- Ba2ZnWO6 (Fm-3m): HSEsol (remark: of the electrons alone, at long wavelengths) refractive index n 2.09, linear birefringence 0.000
- MgAl2O4 spinel (Fd-3m): vdW-DF3-opt2 (remark: without LO-TO splitting) highest-frequency Γ mode without LO–TO splitting 745 cm-1; vs experiment: highest zone-centre phonon 768 cm⁻¹ (cubic spinel, single crystal, confocal Raman)
- beta-palladium hydride: SCAN bulk modulus B0 195 GPa; vs experiment: bulk modulus 130 GPa (298 K, DAC XRD compression)
- Cs2Cd3Te4 (Ibam): SCAN formation energy from the elements -0.82 eV atom⁻¹
- ε-iron monosilicide: r²SCAN0 formation energy from the elements -0.01 eV atom⁻¹; vs experiment: formation enthalpy -80.3 kJ/mol (298 K)
- Li2In2SiSe6 (#9): optB88-vdW theoretical electronic band gap 1.34 eV; vs experiment: band gap 2.54 eV (powder)
- CaFeSi2O6 (#15): r²SCAN+U theoretical electronic band gap 3.14 eV
- Li2Mo2O5(SeO3)2 (#31): PBE0 atomic volume 13.2 Å^3/atom
- strontium hexaboride (SrB6) (#221): r²SCANh atomic volume 10.5 Å^3/atom
- copper zinc silicon sulfide (Cu2ZnSiS4) (#31): revPBE+D3 atomic volume 17.4 Å^3/atom; vs experiment: volume 18.26 Å³/atom (296 K, diffraction)
- chalcopyrite silver aluminum sulfide: PBE+D3 cell parameter a 5.679 Å, c lattice constant 10.330 Å; vs experiment: a = 5.7, c = 10.26 Å (chalcopyrite, 298 K)
- EuIrGe3 (#107): optB88-vdW cell parameter a 4.469 Å, c lattice constant 10.093 Å; vs experiment: a = 4.43, c = 10.041 Å (tetragonal BaNiSn3-type, powder XRD)
- KAsSe2 (Cc), on the r2SCAN+rVV10 structure: HSE06 with spin-orbit coupling theoretical electronic band gap 2.20 eV
- YBCO-124 (Ba2YCu4O8): r2SCAN meta-GGA cell parameter a 3.859 Å, unit-cell parameter b 27.075 Å, c lattice constant 3.858 Å; vs experiment: a = 3.871, b = 27.231, c = 3.84 Å (295 K, diffraction, on the paper's own axes)
- cubic perovskite potassium nickel trifluoride: PBE0 (remark: in its own antiferromagnetic order) magnetization M 0.00 Bohr magnetons per atom
- Na2ZnGe2Se6 (I4/mcm): PBE+D3 cell parameter a 7.665 Å, c lattice constant 18.680 Å; vs experiment: a = 7.757, c = 18.734 Å (293 K, diffraction)
- Ba3Er2P4S16 (#60): r²SCAN+rVV10 cell parameter a 19.067 Å, unit-cell parameter b 10.221 Å, c lattice constant 12.559 Å; vs experiment: a = 19.078, b = 10.241, c = 12.568 Å (293 K, diffraction, on the paper's own axes)
- Cu3PS4 (Pmn21): SCAN atomic volume 17.0 Å^3/atom; vs experiment: volume 17.52 Å³/atom (diffraction)
- chalcopyrite copper gallium sulfide: RPBE static dielectric constant ε0 11.8; vs experiment: static permittivity 7.6
- delafossite LaCuO2: HSE06 hybrid DFT (remark: the highest polar mode's) frequency of the q = 0 transverse optical mode 607 cm-1
- Na3Sn2ClF6 (#167), using the r²SCAN-relaxed structure: GLLB-SC theoretical electronic band gap 5.48 eV; vs experiment: optical gap 3.88 eV (UV-vis-NIR diffuse reflectance edge)
- K6Yb3P5S20 (C2/c): r²SCAN+rVV10 μ_spin(Yb) 0.76 μ_B
- Ca12Al14O33 (I-4): r²SCAN, harmonic highest vibrational frequency at Γ including longitudinal-transverse optical splitting 935 cm-1
- monoclinic Cu6Sn5: PBE+D3 modulus of elasticity in shear (isotropic) 41.7 GPa, isotropic Young's modulus 109 GPa, aggregate Poisson's ratio 0.307, second-order elastic constant C11 160 GPa, second-order elastic constant C12 65.5 GPa, second-order elastic constant C13 60.4 GPa; vs experiment: shear modulus 35.9 GPa (ultrasonic pulse-echo), Young's modulus 112.3 GPa (nanoindentation), Poisson's ratio 0.31 (ultrasonic pulse-echo)
- LaPd2As2 (#139): optB88-vdW P-wave velocity 3.45 km/s, transverse sound speed cT 1.59 km/s, ΘD 206 K; vs experiment: Debye temperature 261 K (calorimetric, low-temperature specific heat)
- Er2CdS4 spinel: rev-vdW-DF2 (remark: 4f levels left out) theoretical min. direct gap 1.06 eV; vs experiment: band gap 1.8 eV (spinel)
- zircon-type erbium phosphate: HSE06+D3 cell parameter a 6.794 Å, c lattice constant 5.943 Å; vs experiment: a = 6.863, c = 6.007 Å (zircon)
- fcc palladium: SCAN magnetization M 0.46 Bohr magnetons per atom
- Li(H2SeO3)(HSeO3) (Pc): PBE+D3 atomic volume 10.8 Å^3/atom; vs experiment: volume 10.77 Å³/atom (diffraction)
- Ag6Mo10O33 (#2): DFT-LDA (remark: it relaxed far from the starting structure) static dielectric constant ε0 14.9; vs experiment: static permittivity 14 (ceramic, microwave, sintered at 500 C)
- RbAuI3 (C2/m), on the r2SCAN+rVV10 structure: evGW0 theoretical electronic band gap 1.27 eV; vs experiment: band gap 1.11 eV (distorted double perovskite, monoclinic, powder absorption spectroscopy)
- A15 V3Si (Pm-3n): r2SCAN meta-GGA formation energy from the elements -0.51 eV atom⁻¹; vs experiment: formation enthalpy -36 kcal/mol (298 K)